DFT results

## C6H6S6 (P21/c), at 4.5 gigapascals
HISS results
calculated energy gap: 3.73 eV

## VCrFe4Pt18 (I4/mmm), (001)-plane biaxial strain: -2.4%
r2SCAN results
remark: not the ground state
average volume per atom: 14.4 Å³/atom

## Sn4C3O (Cmmm)
SevenNet-0 (machine-learned potential) results
remark: doubtful: it relaxed to a cell whose proportions differ from the given one's by over 8%; without LO-TO splitting
maximum zone-center phonon frequency (no LO-TO splitting): 486 cm⁻¹

## Pb4CdS3Se2 (R3m)
HSE06 results
unit-cell parameter a: 4.203 angstrom
c lattice constant: 51.49 angstrom
crystallographic density Dx: 7.558 g/cm3
⟨dNN⟩: 2.938 angstrom
shortest Cd–neighbor distance in the first coordination shell: 2.809 angstrom
longest Cd–X distance (X = first-shell neighbor): 2.880 angstrom

## Sb2RuFeO6 (Cm)
MACE-MPA-0 (machine-learned potential) results
remark: doubtful: it relaxed to a cell whose proportions differ from the given one's by over 8%; without LO-TO splitting
maximum zone-center phonon frequency (no LO-TO splitting): 623 cm⁻¹

## TaNbCN (R-3m)
r2SCAN results
unit-cell parameter a: 3.148 angstrom
c lattice constant: 30.90 angstrom
crystallographic density Dx: 11.26 g/cm3
⟨dNN⟩: 2.194 angstrom

## Lu3ScSb4 (Pm-3m), -1.5% uniaxial deformation along [111]
rMS-RPBEl results
average volume per atom: 27.3 Å³/atom

## FeTi2Ga2 (P4/mbm), +3% biaxial strain in the (001) plane, other dimensions held
PBEsol results
remark: doubtful
energy relative to the unstrained structure: 22.80 meV atom⁻¹

## ScHfP2 (P4/mmm)
HSE06 results
remark: doubtful: it includes the strain energy of another functional's geometry
formation enthalpy: -1.57 eV atom⁻¹

## ScSeF (P63mc)
HSE12 results
calculated energy gap: 3.21 eV

## BaZnCd6 (P4/mmm)
PET-MAD-S 1.6 (machine-learned potential) results
remark: without LO-TO splitting
maximum zone-center phonon frequency (no LO-TO splitting): 149 cm⁻¹

## MnCo3 (R-3m)
optB88-vdW results
total magnetic moment per atom: 1.64 μB/atom
observed: Co0.75Mn0.25 (alloy, Fm-3m): saturation moment per atom = 0.5 μB (magnetisation)

## WPt4 (I4/m)
SevenNet-l3i5 (machine-learned potential) results
second-order elastic constant C44: 101.2 GPa
ν (Hill average): 0.368
longitudinal wave speed cL in a polycrystal: 4.389 km s⁻¹
shear sound speed (polycrystalline): 2.006 km s⁻¹
elastic-constant Debye temperature TD: 269.8 K

## HfTiW2C3 (Cm)
PET-OMat-S (machine-learned potential) results
lowest ω_opt(Γ) (< 0 if imaginary): 134.5 cm⁻¹

## Y3IrZn2 (P4/mmm)
MS-B86bl results
DOS near EF (about ±0.2 eV): 0.669 states/eV per atom

## Co4P4Se3S (R3)
PET-OMat-S (machine-learned potential) results
average volume per atom: 14.3 Å³/atom

## YS2 (P42/mnm)
MACE-MPA-0 (machine-learned potential) results
remark: doubtful: the cell is unstable against strain in DFT
second-order elastic constant C11: 59.38 GPa
second-order elastic constant C12: 69.66 GPa
second-order elastic constant C13: 44.14 GPa
second-order elastic constant C33: 78.21 GPa
second-order elastic constant C44: -6.81 GPa

## double perovskite LiLa2OsO6
HSE06 results
calculated energy gap: 2.04 eV

## Mg3ZnSeS2Te (C2)
PBEsol results
harmonic average of the effective mass of holes over crystal directions: 0.613 mₑ
ΔE relative to the Pmm2 ordered structure (57% unlike pairs): -2.680 meV atom⁻¹

## AgAl2S4 (P-42m)
HSE06 results
B0: 42 GPa

## C3Se8 (P-1)
r2SCAN+D3(BJ) results
harmonic average of the effective mass of holes over crystal directions: 1.050 mₑ

## Y3Sc3B2N8 (R3m)
PBEsol results
lowest ω_opt(Γ) (< 0 if imaginary): -521.1 cm⁻¹

## ScMnBr5 (C2/c)
HISS results
remark: doubtful
harmonic average of the effective mass of holes over crystal directions: 1.278 mₑ

## CaFe6Ni3As5 (P63/mmc)
PBE results
total magnetic moment per atom: 0.00 μB/atom